Calculated properties

hexagonal TiSiO4 (titanium orthosilicate) in No. 186 | MACE-MPA-0 (machine-learned potential) | lowest optical phonon frequency at Γ (imaginary shown as negative): -65.37 cm⁻¹
MgPPd3, (010) film, thickness ≈ 8 Å, indices referred to the ordered cell, Hg substituted for the outermost Mg | OFR2 | work function φ: 4.6 eV
tetragonal BiS4Sr3 in No. 139 | MS0 | N(E) within ~0.2 eV of E_F: 0.121 states/eV per atom
orthorhombic AuSr2Zn3 in No. 69, Ga dopant on a Zn site (site 2 of 2), sublattice concentration 1/18 | HSE06 | N(E) within ~0.4 eV of E_F: 0.515 states/eV per atom
Cs8In4SeCl19 in I4/mmm | TASK | largest on-site spin moment: 0.533 μB
triclinic In2PSr8 in No. 2 | r²SCAN+rVV10+SOC | N(E) within ~0.4 eV of E_F: 0.779 states/eV per atom
monoclinic HgS3Te2Zn4 in No. 8 | PET-OMat-S (machine-learned potential) | bulk modulus B: 52 GPa
Li3NdBi2 in P-3m1, (10-10) surface, 8.1 Å film | PBEsol+SOC (remark: doubtful) | N(E) within ~0.2 eV of E_F: 0.914 states/eV per atom
FeAsO4 in P-1 | LDA | largest on-site spin moment: 4.048 μB [experimental value: FeAsO4 (P21/c): ordered moment = 4.01 μB (for Fe, 4.2 K, time-of-flight neutron powder diffraction)]
orthorhombic HgS3Se2Zn4(100) surface in No. 44, film 5.9 angstroms in thickness | HISS | CBM depth below vacuum: 3.6 eV
TiAg2Al9 in P4/mmm, neutral Al vacancy (site 1 of 4), 48-atom cell | r²SCAN | average outward breathing displacement of the defect's nearest neighbours: -0.084 Å | maximum host-atom displacement Δr_max: 0.626 Å
cubic FeGaIrTi(110) surface in No. 216, film 4.2 angstroms in thickness | r²SCAN (remark: doubtful) | work function φ: 4.4 eV